Computed values

KCr$_2$OF$_5$ (P4/mmm, #123) | GGA-PBE | ρ$_{calc}$: 3.53 g/cc | energy relative to the most stable decomposition products: 129 meV/atom | cohesive energy per atom: 4.48 eV/atom
Ti(SeO$_3$)$_2$ (P2$_1$/c, #14) | r²SCAN | computed bandgap energy: 2.9 eV
tricobalt tetraoxide (Co$_3$O$_4$) (P2/m, #10) | r²SCAN+rVV10 | E$_{form}$: -1.2 eV/atom [measured: Co3O4 (cubic, Fd-3m): formation enthalpy = -1.32 eV/atom]
KIr$_2$P$_2$ (I4/mmm, #139) | r²SCAN | atomic volume: 20 A^3/atom
silver(II) sulphate (AgSO$_4$) (C2/c, #15) | r²SCAN | E$_{form}$: -1.0 eV/atom
KLi2WO3F3 (P3) | r²SCAN+rVV10 | atomic volume: 14 A^3/atom
boron thiophosphate (BPS$_4$) (I222, #23) | r²SCAN | atomic volume: 24 A^3/atom [measured: volume = 22.15 Å³/atom (diffraction)]
Ba$_2$IrTaSe$_6$ (P$\bar{3}$m1, #164) | r²SCAN+rVV10 | computed bandgap energy: 0.7 eV